Simulation summary

Compound & Symmetry & Case & Theory & Remark & Result & experiment \\
\hline
ZnTlAs3O6 & R3 & - & GGA-PBEsol & - & stiffness matrix element C33 46.28 GPa; stiffness matrix element C44 9.46 GPa; Poisson's ratio (Hill) 0.354; longitudinal acoustic velocity (polycrystalline average) 2.598 km s⁻¹; S-wave velocity of the polycrystalline material 1.235 km s⁻¹; Debye characteristic temperature from elastic data 159.7 K & - \\
chalcopyrite InLiTe$_{2}$ & I$\bar{4}$2d & biaxially strained by +2.4% in the (110) plane & GGA-PBEsol & - & strain energy 5.173 meV per atom; direction-averaged in-plane stress σ$_{ip}$ (positive for tension) 1.068 GPa & - \\
Sc$_{3}$HF$_{2}$Br$_{3}$I$_{3}$ & Cm & - & HSE06+D3(BJ) & - & computed energy gap 2.96 eV & - \\
Cs3AuBr2 & I4/mmm & - & N12 & - & V/N 49.6 Å³/atom & - \\
AuCu$_{4}$Hf & F$\bar{4}$3m & - & vdW-DF-C09 & - & ΔH$_{f}$ -0.32 eV/atom & - \\
ordered Ba$_{0.5}$Sr$_{1.5}$MgSbAs & Cm & - & MACE-MPA-0 (machine-learned potential) & - & ΔH$_{f}$ -0.97 eV/atom & - \\
SnTe & P63mc & - & rVV10 & - & density of states N(E) averaged over approximately E$_{F}$ ± 0.2 eV 0.055 states/eV per atom & - \\
Ti$_{3}$STe$_{5}$ & P3m1 & - & rVV10 & - & stiffness matrix element C33 36.93 GPa; stiffness matrix element C44 12.24 GPa; Poisson's ratio (Hill) 0.262 & - \\
ordered W$_{0.75}$Mo$_{0.25}$N & P3m1 & - & PET-OMat-S (machine-learned potential) & without LO-TO splitting & highest optical phonon frequency at Γ 709 cm⁻¹ & - \\
LaYC4 & Cmmm & - & HSEsol & - & V/N 15.1 Å³/atom & - \\
AuLuOS & Cmme & - & GGA-PBEsol & doubtful: the gap is so narrow that the bands may be inverted & hole effective mass m$_{h}$* harmonically averaged over directions 0.301 m0 & - \\
ZnCo$_{3}$ & P$\bar{6}$m2 & - & MACE-MPA-0 (machine-learned potential) & - & Hill-averaged shear modulus G$_{H}$ 73.35 GPa; Hill-averaged Young's modulus 191.7 GPa; stiffness matrix element C11 272.6 GPa; stiffness matrix element C12 130.8 GPa; stiffness matrix element C13 98.31 GPa; stiffness matrix element C33 288.4 GPa & - \\
Y$_{2}$Se$_{3}$ & C2/c & using the Sc$_{2}$Se$_{3}$ cell parameters & GW (G0W0 from r²SCAN) & - & computed energy gap 1.48 eV & - \\
ordered MgSe$_{0.5}$Te$_{0.5}$ & R$\bar{3}$m & +0.5% axial strain in the [1$\bar{1}$00] direction & SOGGA11 & - & lowest q = 0 optical phonon frequency ν$_{opt}$ (minus sign if imaginary) 87.28 cm⁻¹ & - \\
YLaLi$_{2}$Te$_{4}$ & P2/m & - & GGA-PBEsol & - & lowest q = 0 optical phonon frequency ν$_{opt}$ (minus sign if imaginary) 41.59 cm⁻¹ & - \\
ordered Cd$_{0.25}$Zn$_{0.75}$Se$_{0.5}$Te$_{0.5}$ & R3m & +1.5% axial strain in the [11$\bar{2}$0] direction & r²SCAN & - & strain energy 1.121 meV per atom; applied uniaxial stress (σ > 0 for tension) 0.873 GPa & - \\
AlGa$_{2}$SbTe$_{3}$ & Cm & - & r²SCAN & without LO-TO splitting & highest optical phonon frequency at Γ 360 cm⁻¹ & - \\
InZnHf$_{4}$N$_{2}$ & P$\bar{6}$m2 & - & GGA-PBEsol & - & ΔH$_{f}$ -1.09 eV/atom & - \\
B2 MnNi & Pm$\bar{3}$m & +4.5% axial strain in the [111] direction & MACE-MPA-0 (machine-learned potential) & - & strain energy 19.93 meV per atom; applied uniaxial stress (σ > 0 for tension) 10.56 GPa & - \\
NiC$_{2}$N$_{2}$SeS & Cm & - & rVV10 & - & largest atomic spin magnetic moment 1.304 μ_B & - \\
hcp Ru & P6$_{3}$/mmc & -2% axial strain in the [1$\bar{1}$00] direction & HSE & - & V/N 13.0 Å³/atom & unstrained Ru (P63/mmc): volume 13.55 Å³/atom (diffraction) \\
Co$_{3}$Ti$_{2}$Lu & P4/mmm & - & MACE-MPA-0 (machine-learned potential) & - & highest zone-center phonon frequency of the computed cell 281.6 cm⁻¹ & - \\
Pb2Hg4STe5 & P3m1 & - & SOGGA & - & V/N 35.4 Å³/atom & - \\
SnPb$_{3}$Te$_{4}$ & R$\bar{3}$m & - & optB88-vdW & - & ΔH$_{f}$ -0.39 eV/atom & - \\
Mg4GeSe5 & I4/m & +0.5% biaxial strain in the (001) plane & r²SCAN & - & strain energy 0.486 meV per atom; direction-averaged in-plane stress σ$_{ip}$ (positive for tension) 0.726 GPa & - \\
ordered Zn$_{0.25}$Hg$_{0.75}$Se & R3m & - & MACE-MPA-0 (machine-learned potential) & - & V/N 29.1 Å³/atom & - \\
CdLaHg$_{4}$ & P4/mmm & - & HSE & - & lowest q = 0 optical phonon frequency ν$_{opt}$ (minus sign if imaginary) 30.77 cm⁻¹ & - \\
PdCaH$_{2}$ & R$\bar{3}$m & - & PET-OMat-S (machine-learned potential) & - & V/N 14.9 Å³/atom & - \\
ordered AuMg$_{0.5}$Zn$_{0.5}$As & P$\bar{4}$m2 & - & r²SCAN & doubtful: it relaxed to a cell whose proportions differ from the given one's by over 8% & V/N 19.8 Å³/atom & - \\
SnCa$_{6}$O$_{8}$ & Fm$\bar{3}$m & external pressure of 4.5 GPa & r²SCAN & - & lowest q = 0 optical phonon frequency ν$_{opt}$ (minus sign if imaginary) 136.6 cm⁻¹; orientation-averaged phonon thermal conductivity at 300 K 12.49 W/(m·K); directionally averaged lattice thermal conductivity at 300 K without isotope scattering 12.72 W/(m·K) & - \\
Bi$_{4}$As$_{2}$Se$_{3}$ & P$\bar{3}$m1 & -2% axial strain in the [1$\bar{1}$00] direction & rVV10 & - & lowest q = 0 optical phonon frequency ν$_{opt}$ (minus sign if imaginary) -27.09 cm⁻¹ & - \\
VZrCN & R3m & - & HSE & - & Debye characteristic temperature from elastic data 796.0 K & - \\